First-principles data

Al1 In1 N6 Sc3 Y1 [Pmm2, no. 25] by PBE → theoretical band gap E_g 0.78 eV
Br4 Cu1 Sb1 [P2/m, no. 10] by r2SCAN → theoretical band gap E_g 1.02 eV
Ga1 O4 Tl1 Zn1 [R3m, no. 160], uniaxially strained by +2% along [11-20] by HSE03 → theoretical band gap E_g 1.51 eV
magnesium germanium nitride [R3m, no. 160], +2% biaxial strain parallel to (0001) by HSE06 → theoretical band gap E_g 1.00 eV [expt.: MgGeN2 (Pna21): band gap 4.28 eV (film, optical transmittance)]
ordered Cd0.5Hg0.5S [R3m, no. 160], +1% [11-20] uniaxial strain, lateral dimensions fixed by HSE06@PBE → theoretical band gap E_g 0.94 eV
LuScO3 [P3m1] by WC → theoretical band gap E_g 3.58 eV
Ge3 Sb4 [Fd-3m, no. 227] by HSE06 → theoretical band gap E_g 0.00 eV
β-yttrium pyrosilicate by PBEsol → theoretical band gap E_g 4.83 eV
Ag1 Al1 Mo2 O8 [P-3m1, no. 164], external pressure of 1.5 GPa by GLLB-SC → theoretical band gap E_g 4.92 eV
dicalcium nitride [R-3m, no. 166], cell parameters taken from Sr2N by LDA → theoretical band gap E_g 0.00 eV
Al1 In1 La1 N3 [P3m1, no. 156], cell parameters taken from YAlInN3 by GW (G0W0@PBE) → theoretical band gap E_g 0.74 eV
Cu1 In1 Sn2 [P-6m2, no. 187] by r2SCAN → theoretical band gap E_g 0.00 eV